Simulation summary

Q: What does HSE06 hybrid DFT give for rhombohedral SrCO3 [No. 160] ((11-20)-plane biaxial strain: -0.75%)?
A: The cell volume per atom is 13.0 Å3/atom.
In experiments on unstrained SrCO3 (Pnma), the volume is 12.95 Å³/atom (diffraction).

Q: What does DFT (PBEsol) give for monoclinic In4BAs2PSb2 [No. 8] ((001)-plane biaxial strain: -1.6%) (remark: without LO-TO splitting)?
A: The maximum zone-center phonon frequency (no LO-TO splitting) is 580 cm-1.